First-principles data

Calculations on Hg2AuSbF6 (R-3) with r2SCAN+rVV10 yield a minimum plasma energy over polarizations of 0.14 eV, a solar absorptance of a flat surface of 39 %, a −ε1/ε2 at 633 nm of 8.24 and a reflectance R at λ = 633 nm of 66 %.

Calculations on ScNiAs (F-43m) with r²SCAN yield an electronic contribution to the dielectric constant of 15.91.

With r²SCAN, we obtain for strontium dihydride (Fm-3m) (temperature: 300) a maximum directional lattice thermal conductivity at 300 K from the Boltzmann transport equation with r2SCAN of 17.06 W m-1 K-1, a r2SCAN-BTE orientationally averaged lattice thermal conductivity at 300 K in the isotopically pure limit of 17.33 W m-1 K-1, a four-phonon contribution to the total scattering rate of heat-carrying phonons at 300 K (BTE, r2SCAN) of 4 %, a phonon mean free path at 50% cumulative lattice thermal conductivity at 300 K (BTE, r2SCAN) of 45.2 nm, a phononic thermal conductivity κph parallel to the crystallographic a axis at 300 K from the BTE at the r2SCAN level of 17.06 W m-1 K-1 and a phonon thermal conductivity along b at 300 K from r²SCAN Boltzmann transport calculations of 17.06 W m-1 K-1.

With r²SCAN, we obtain for BaAuTl2Bi (I4mm) an atomic volume of 31.8 Å^3/atom.

With r²SCAN, we obtain for Li3NiNCl (Imm2) a ρ of 2.21 g/cc, an E_compound − E_competing phases of 40 meV per atom, an E_coh of 3.50 eV/atom and a DOS at the Fermi level of 0.19 per eV per atom.

Calculations on LiLuPdSn (F-43m) with r2SCAN+rVV10, averaged at 300 K yield an average effective mass of holes of 0.24 m₀.

Calculations on KMo3S3 (P6_3/m) with r2SCAN, for the best-conducting or the mean polarisation yield a photon energy at which the imaginary part of the interband dielectric function reaches 1 (highest-conductivity polarization or polarization average) of 2.08 eV and a lowest plasmon energy for the electric field along the most conductive direction or averaged over directions of 0.84 eV.

Calculations on Hg3Al2S2Br4 (P-1) (start: r²SCAN) with GW (G₀W₀@r2SCAN) yield a theoretical bandgap energy of 3.62 eV.

With r2SCAN+rVV10, we obtain for ordered SiNI0.5Br0.5 (Pc) an enthalpy of formation of -1.01 eV/atom.

With self-consistent phonons (a learned potential corrected by r2SCAN, on DFT's structure as the potential relaxed it when warm), we obtain for antiperovskite Ca3PbO (Pm-3m) (temperature: 300) a lowest static mode wavenumber in the superlattice at 300 K from SCPH using an r2SCAN-corrected machine-learned force field of 48 cm-1, a lowest static phonon frequency among unit-cell-doubling modes at 300 K from SCPH using an r²SCAN-corrected interatomic potential of 66 cm-1, a lowest static optical phonon frequency at Γ (SCPH, r²SCAN-corrected potential, 300 K) of 106 cm-1, a SCPH static frequency of the lowest Γ-point optical mode (if polar) at 300 K with an r2SCAN-corrected MLIP of 106 cm-1, a degree of anharmonicity at 300 K (SCPH, machine-learned potential corrected to r2SCAN) of 0.20 and a SCPH volume V at T = 300 K with an interatomic potential corrected to the r2SCAN level of 22.99 Å^3/atom. As measured, Ca3PbO (Pm-3m) has a volume of 22.77 Å³/atom (diffraction).

Calculations on Ba2ThSnO6 (C2/m) with DD-r2SCANH with spin-orbit coupling yield an energy by which the lowest direct gap exceeds the band gap with the DD-r2SCANH functional of 0.70 eV.

With a learned potential, on a structure that the potential relaxed and DFT didn't, we obtain for Na4In2H (Cmmm) an equilibrium volume V0 from ML force field relaxation only (no DFT relaxation) of 23.48 Å^3/atom, a ΔEf with both energy and relaxation from an ML potential instead of DFT of -0.129 eV/atom and a MLIP energy above competing phases (MLIP-relaxed structure, no DFT relaxation) of 48 meV per atom.

With r²SCAN, we obtain for AcThP2 (R-3m) a theoretical bandgap energy of 0.00 eV.

Calculations on Ca4NiCd (F-43m) with r²SCAN yield a net magnetic moment μ of 0.00 μB per atom.

Calculations on Rh2Sn3 (P-3m1) with r²SCAN yield a net magnetic moment μ of 0.00 μB per atom.

Calculations on Cs2RbFeF6 (Fm-3m) with r2SCAN+U yield an enthalpy of formation of -2.95 eV/atom.

With r2SCAN+rVV10, we obtain for KAsP2S6 (P21) a net magnetic moment μ of 0.00 μB per atom.

Calculations on BaIn4Te (Cmcm) with r2SCAN+rVV10 yield a theoretical bandgap energy of 0.00 eV.

With HSE06, we obtain for KZnHF2 (P4/mmm) a theoretical bandgap energy of 3.49 eV.

Calculations on Ca2ScSi2 (P4/mbm) with r²SCAN yield a ρ of 2.52 g/cc, an E_compound − E_competing phases of 131 meV per atom, an E_coh of 4.05 eV/atom and a DOS at the Fermi level of 0.04 per eV per atom.

With PBE, we obtain for Li2MgPt (Fm-3m) an atomic volume of 14.8 Å^3/atom.

Calculations on Ag4TeS7 (R3) with r²SCAN yield an atomic volume of 21.0 Å^3/atom.

With r²SCAN, we obtain for CaMgAl (P-62m) a solar absorptance of a flat surface of 34 %, a −ε1/ε2 at 532 nm of 0.70, a reflectance R at λ = 532 nm of 65 % and a luminous transmittance in daylight (10 nm film) of 24 %.

With r2SCAN, for the best-conducting or the mean polarisation, we obtain for Sc2Au2Sn (P4/mbm) (remark: above a zero of ε1 at 4.73 eV that is too damped to count) a lowest plasmon energy for the electric field along the most conductive direction or averaged over directions of 12.54 eV.

Calculations on AgHf4N3 (R-3m) with PBEsol, fully quasi-harmonic yield a fully quasi-harmonic average linear thermal expansivity at 300 K using the PBEsol functional of 7.4 ppm/K.

With r2SCAN, for the best-conducting or the mean polarisation, we obtain for LuMg2B6 (P6/mmm) a lowest plasmon energy for the electric field along the most conductive direction or averaged over directions of 19.74 eV.

With Boltzmann equation in PET-MAD, on a structure that the potential relaxed and DFT didn't, we obtain for LiThBiO (P4/nmm) (temperature: 300) an off-diagonal share of the lattice thermal conductivity at 300 K in an MLIP-based BTE calculation of 3 %, a four-phonon scattering rate normalized to the total rate for heat-carrying phonons at 300 K (BTE with MLP force constants) of 7 % and a Λ50 at 300 K (phonon BTE, MLIP) of 22.1 nm.

With r²SCAN, we obtain for BaGe7P12 (R-3) a wave-like tunneling fraction of the lattice thermal conductivity at 300 K from the Boltzmann transport equation with r2SCAN of 4 %, a κL anisotropy (max/min) at 300 K from the r²SCAN phonon BTE of 1.16, a smallest principal value of the lattice thermal conductivity tensor at 300 K from the Boltzmann transport equation with r²SCAN of 3.34 W m-1 K-1, a ⟨Γ/ω⟩ (phonon BTE, r2SCAN, 300 K) of 0.8 %, a maximum directional lattice thermal conductivity at 300 K from the Boltzmann transport equation with r2SCAN of 3.89 W m-1 K-1 and a phonon mean free path at 50% cumulative lattice thermal conductivity at 300 K (BTE, r2SCAN) of 47.3 nm.

Calculations on Cs2AgGaCl6 (Fm-3m) with r2SCAN+rVV10 yield a mh* along the heaviest direction of 0.88 m₀, an energy separation to the next band at the valence band maximum of 0.00 eV, a minimum energy separation to the next conduction band for states near the CBM of 4.38 eV, a minimum VB1–VB2 splitting over states near the VBM of 0.00 eV, a maximum electron or hole effective mass over all directions of 0.88 m₀ and a DOS effective mass (electron or hole, whichever is larger) of 5.41 m₀.

With r²SCAN, we obtain for CdZn12 (I4/mmm) an atomic volume of 15.3 Å^3/atom.

With r2SCAN with independent particles and HSE06's gap, at long wavelengths, we obtain for SnS (P21/m) (gap: HSE06, wavelength: 589, thickness: 500) a long-wavelength refractive index (IPA) of 3.88 and a Δn(ω→0) in the IPA of 0.361. Measurements on SnS (orthorhombic) find a refractive index of 3.6 (single crystal, infrared, extrapolated to zero wavelength, excluding lattice and free-carrier parts, infrared reflection).

Calculations on copper ditelluride (Pnnm) with r2SCAN+rVV10 yield a net magnetic moment μ of 0.00 μB per atom.